In experiments on GeS (Pnma), the smallest direct gap is 1.6 eV (single crystal, room-temperature absorption).
Task: estimate the HSE06 hybrid DFT result for hexagonal GeS in P63mc, hexagonal.
Answer: computed least direct gap 2.98 eV

Q: What does HSE06 hybrid DFT give for cubic MgFe2O4 in I-43d, cubic?
A: The computed least direct gap is 3.48 eV.

Q: What does HSE06 hybrid DFT give for calcite-type AlBO3 in R-3c, rhombohedral?
A: The computed least direct gap is 8.05 eV.

Q: What does HSE06 hybrid DFT give for Sr2YFe3O8 in P4/mmm?
A: The computed least direct gap is 2.73 eV and the computed band gap with spin-orbit coupling is 2.34 eV.

Q: What does HSE06 hybrid DFT give for monoclinic Mg3(BO3)(CO3)(OH) in C2, monoclinic?
A: The computed least direct gap is 6.85 eV, the density is 2.84 g/cm³ and the energy above competing phases is 57 meV/atom.

Q: What does r2SCAN+U give for orthorhombic CoPtGa2O6 in Pbam, orthorhombic?
A: The computed least direct gap is 1.37 eV.

Q: What does HSE06 hybrid DFT give for orthorhombic Si4C2ON2 in Pnma, orthorhombic?
A: The computed least direct gap is 4.19 eV.

Q: What does r2SCAN+U give for Ni3HfO5 in Pmn21?
A: The computed least direct gap is 2.63 eV.